DFT results

Formula & Space group & Case & lab value & Functional & Result \\
\hline
HfZr$_2$N$_3$ & #139 & - & - & PBEsol & lowest Γ-point phonon frequency excluding acoustic modes (imaginary reported as negative) 145.5 cm^-1 \\
Sc4YAl2N7 & R3m & - & - & PET-OMat-S+D3(BJ) (machine-learned potential) & lowest Γ-point phonon frequency excluding acoustic modes (imaginary reported as negative) 88.64 cm^-1 \\
Mg$_2$TiGeO$_6$ & #146 & - & - & PBE & lowest Γ-point phonon frequency excluding acoustic modes (imaginary reported as negative) 188.2 cm^-1 \\
MgZrH$_6$ & #166 & - & - & PET-OMAD-S (machine-learned potential) & lowest Γ-point phonon frequency excluding acoustic modes (imaginary reported as negative) 109.5 cm^-1 \\
ordered Ga$_{0.8}$Al$_{0.2}$P & #8 & - & - & GFN1-xTB (tight binding) & lowest Γ-point phonon frequency excluding acoustic modes (imaginary reported as negative) 82.30 cm^-1 \\
Au3Sn & Pm-3m & - & - & LDA & lowest Γ-point phonon frequency excluding acoustic modes (imaginary reported as negative) 65.07 cm^-1 \\
ordered Mg$_2$Si$_{0.5}$Ge$_{0.5}$ & #123 & - & - & PET-MAD-S 1.6+D3(BJ) (machine-learned potential) & lowest Γ-point phonon frequency excluding acoustic modes (imaginary reported as negative) 149.5 cm^-1 \\
TiSiO$_4$ & #216 & - & - & PBEsol & lowest Γ-point phonon frequency excluding acoustic modes (imaginary reported as negative) 18.73 cm^-1; orientationally averaged electronic relative permittivity ε$_r$,∞ 2.597 \\
Cs$_2$SiF$_6$ & #225 & lattice fixed to that of Tl$_2$SiF$_6$ & unstrained Cs2SiF6 (Fm-3m): refractive index = 1.39 (at 589.3 nm) & PBEsol & lowest Γ-point phonon frequency excluding acoustic modes (imaginary reported as negative) 84.67 cm^-1; orientationally averaged electronic relative permittivity ε$_r$,∞ 2.229; mean long-wavelength refractive index 1.493; optical anisotropy Δn (n$_e$ − n$_o$) 0.000 \\
La$_2$MoN$_2$O$_2$ & #187 & - & - & MACE-MPA-0 (machine-learned potential) & lowest Γ-point phonon frequency excluding acoustic modes (imaginary reported as negative) 11.15 cm^-1 \\
YAl$_2$ & #227 & +1% biaxial strain parallel to (001) & - & PBE & lowest Γ-point phonon frequency excluding acoustic modes (imaginary reported as negative) 150.6 cm^-1 \\
MnZnAl4Te8 & C2 & - & - & MACE-MPA-0 (machine-learned potential) & lowest Γ-point phonon frequency excluding acoustic modes (imaginary reported as negative) 43.06 cm^-1 \\